Calculated properties

| crystal | space group | system | lab value | theory | result |
|---|---|---|---|---|---|
| gamma′-GaNi3 | - | - | - | MACE-MPA-0 (machine-learned potential) | mean atomic volume 11.5 A^3/atom |
| Sr4BaTe5 | I4/mmm | - | - | PET-OMat-S (machine-learned potential) | bulk modulus K 31 GPa |
| rhombohedral Au3SSe3Ta | #160 | - | - | MACE-MPA-0+D3(BJ) (machine-learned potential) | formation energy per atom -0.26 eV atom⁻¹ |
| MnP-type nickel monosilicide | #62 | +2.25% uniaxial strain parallel to [010] | unstrained NiSi (Pnma): volume = 12.10 Å³/atom (diffraction) | MACE-MPA-0 (machine-learned potential) | mean atomic volume 12.1 A^3/atom |